Calculated properties

AgNiSn (P4/nmm) by DFT-HSE06 (remark: doubtful: it includes the strain energy of another functional's geometry) => formation enthalpy -0.01 eV per atom
cubic Sc3MgN (Pm-3m, #221) by PET-OMat-S (machine-learned potential) => formation enthalpy -0.82 eV per atom
rhombohedral In2Sc2O (R-3m, #166) by DFT-PBEsol => formation enthalpy -1.40 eV per atom
orthorhombic Co5Nb (Cmmm, #65) by DFT-PBEsol => formation enthalpy -0.07 eV per atom
cubic InAuZr (F-43m, #216) by SCAN => formation enthalpy -0.83 eV per atom
trigonal ordered ScIn0.5Ga0.5O3 (P-3m1, #164) by vdW-DF-C09 (remark: doubtful: it includes the strain energy of another functional's geometry) => formation enthalpy -2.74 eV per atom
tetragonal Zn6Pd4ScZr (I4mm, #107) by AM05 (remark: doubtful: it includes the strain energy of another functional's geometry) => formation enthalpy -0.45 eV per atom
cubic LiRu2W (Fm-3m, #225) by RPA@r²SCAN => formation enthalpy 0.01 eV per atom
monoclinic PbAtI (Cm, #8) by r²SCAN+rVV10 => formation enthalpy -0.92 eV per atom
tetragonal TaCs2FrO4 (I-42m, #121) by DFT (LDA) => formation enthalpy -2.45 eV per atom
trigonal BiPbCsI6 (P312, #149) by r²SCAN+D3(BJ) (remark: doubtful: it includes the strain energy of another functional's geometry) => formation enthalpy -1.11 eV per atom
monoclinic GaAlCa2O5 (Cm, #8) by SevenNet-l3i5 (machine-learned potential) => formation enthalpy -2.69 eV per atom
triclinic Ga3Zr4Hf2O3 (P1, #1) by DFT-HSE06 => formation enthalpy -1.44 eV per atom
cubic SnAgTa6 (Pm-3, #200) by DFT-PBEsol => formation enthalpy 0.10 eV per atom
tetragonal ScFe2MoN (P4/mmm, #123) by DFT-r2SCAN (remark: not the ground state) => formation enthalpy -0.15 eV per atom
orthorhombic PdNi3V2 (Pmm2, #25) by DFT-HSE06 => formation enthalpy -0.16 eV per atom
MgBeGe2P4 (I-4) by DFT (LDA) (remark: doubtful: it includes the strain energy of another functional's geometry) => formation enthalpy -0.25 eV per atom
Li3SbSe4 (I-42m) by r²SCAN+SOC => formation enthalpy -0.90 eV per atom
Zn3In3AsP2Te3 (Cm) by vdW-DF2 => formation enthalpy -0.37 eV per atom
NbTiFe (Imma) by DFT-PBEsol => formation enthalpy -0.17 eV per atom
tetragonal SrGeP (P4/nmm, #129) by DFT (LDA) (remark: doubtful: it includes the strain energy of another functional's geometry) => formation enthalpy -0.70 eV per atom
Pt3MgO6 (Cmmm) by r²SCAN+rVV10 (remark: doubtful: it includes the strain energy of another functional's geometry) => formation enthalpy -1.17 eV per atom
TiCu4 (I4/m) by DFT (LDA) (remark: doubtful: it includes the strain energy of another functional's geometry) => formation enthalpy -0.08 eV per atom [lab value: TiCu4 (Pnma): formation enthalpy -27.65 kJ/mol (calorimetry)]
CrB-type YGe (Cmcm) by DFT-r2SCAN => formation enthalpy -1.00 eV per atom